Simulation summary

VPd3 (space group Pm-3m) by r2SCAN-L -> net magnetization 0.34 μ_B/atom
Na2AlFeO4 (space group P2/m) by DFT (PBEsol) -> net magnetization 0.00 μ_B/atom
intermetallic VCo5Ga6 (space group Immm, No. 71), +2% biaxial strain in the (010) plane by r2SCAN meta-GGA -> net magnetization 0.38 μ_B/atom
MnAuCoGe (space group F-43m), on the lattice of MnRhCoGe by r2SCAN meta-GGA -> net magnetization 1.42 μ_B/atom
intermetallic NiAg (space group Pmma, No. 51) by rSCAN -> net magnetization 0.25 μ_B/atom
copper(II) hexafluorosilicate (space group P-1, No. 2) by DFT (PBEsol) -> net magnetization 0.12 μ_B/atom
intermetallic RuAg6Pd2 (space group Immm, No. 71), on the lattice of RuPd2Pt6 by GAM (remark: doubtful) -> net magnetization 0.23 μ_B/atom
CsNaMnCl4Br2 (space group I-4m2) by DFT (PBEsol) -> net magnetization 0.33 μ_B/atom
intermetallic VFeCoPt (space group Pmmm, No. 47) by r2SCAN meta-GGA (remark: doubtful) -> net magnetization 0.46 μ_B/atom
Co3Al4 (space group I4/mmm), -0.75% biaxial strain in the (001) plane by DFT (PBEsol) -> net magnetization 0.33 μ_B/atom
triclinic CuWO4 (space group P-1) by r2SCAN meta-GGA -> net magnetization 0.17 μ_B/atom
FeZnPb2O6 (iron zinc lead oxide) (space group R3, No. 146) by TASK -> net magnetization 0.41 μ_B/atom
MgMnO2 (space group P21/m), +2.25% shear strain between [100] and [010] by HSEsol -> net magnetization 0.00 μ_B/atom
Er2Zr2O7 (erbium zirconium oxide) (space group C2/m, No. 12) by HSE06 hybrid DFT -> net magnetization 0.55 μ_B/atom
GeMgMn2O6 (space group R3, No. 146) by OFR2 -> net magnetization 0.20 μ_B/atom
TiCuAgF8 (titanium copper silver fluoride) (space group P3m1, No. 156) by DFT (PBEsol) -> net magnetization 0.04 μ_B/atom
Fe5Pd6Ge (iron palladium germanide) (space group Immm, No. 71) by DFT (PBEsol) -> net magnetization 1.34 μ_B/atom
intermetallic Pt4NiCu5 (space group P4/mmm, No. 123), +2% biaxial strain in the (001) plane, other dimensions held by LAK -> net magnetization 0.11 μ_B/atom
intermetallic V2FePt9 (space group P4/mmm, No. 123) by HSE12 (remark: doubtful: the cell isn't fully relaxed) -> net magnetization 0.86 μ_B/atom
intermetallic CoPd3 (space group R-3m, No. 166), at 15 GPa by HSE06 hybrid DFT -> net magnetization 0.72 μ_B/atom; vs measured: CoPd3 (alloy, Fm-3m) at ambient pressure: saturation moment per atom = 0.85 μB (magnetic induction)
Sc3VN4 (space group P2/c) by DFT (PBEsol) -> net magnetization 0.00 μ_B/atom
titanium trichloride, 2D form, +4% uniaxial strain along a shortest lattice vector by WC -> net magnetization 0.25 μ_B/atom
BiVO3 (bismuth vanadium oxide) (space group R3c, No. 161) by vdW-DF-C09 -> net magnetization 0.40 μ_B/atom
CuINi2O6 (space group R3, No. 146) by HSE06 hybrid DFT -> net magnetization 0.40 μ_B/atom
intermetallic Ru2Co3PtAl6 (space group P4/mmm, No. 123) by DFT (PBEsol) -> net magnetization 0.03 μ_B/atom
hexagonal CsNiF3 (space group P63/mmc), spins ferromagnetic by r2SCAN meta-GGA -> net magnetization 0.40 μ_B/atom; vs measured: CsNiF3 (phase not stated): saturation moment per atom = 0.12 μB (4.2 K, not the form ordering near 2.7 K)
Br4Cl2RuTl2 (space group C2/m, No. 12), -2.25% biaxial strain in the (010) plane by SOGGA -> net magnetization 0.22 μ_B/atom
C12H10CuN12 (space group P-1, No. 2), +0.75% biaxial strain in the (001) plane by PBE0-1/3 -> net magnetization 0.03 μ_B/atom
intermetallic Ta2MnPd9 (space group P4/mmm, No. 123) by DFT (PBEsol) -> net magnetization 0.41 μ_B/atom
PbNi2Cl6 (space group P-31m) by r2SCAN meta-GGA -> net magnetization 0.44 μ_B/atom
intermetallic Li3MgV2Pd18 (space group I4mm, No. 107) by r2SCAN meta-GGA -> net magnetization 0.09 μ_B/atom
La2FeScSe6 (lanthanum iron scandium selenide) (space group Fm-3m, No. 225), at 3 GPa by AM05 -> net magnetization 0.09 μ_B/atom